Simulation summary

Calculations on Ba3SnTe4 [Pm-3m] with DFT-PBEsol yield a Debye temperature from elastic constants of 172.9 K.
As measured, Au3In (Pmmn) has a = 4.746, b = 5.864, c = 5.168 Å (X-ray diffraction, on the paper's own axes). With DFT-r2SCAN, we obtain for Au3In [Pmmn] (-3% uniaxial strain along [001]) (remark: doubtful: the k-mesh, or the interpolation on it, may be too coarse) a unit cell dimension a of 4.720 Å and a c-axis length of 5.055 Å.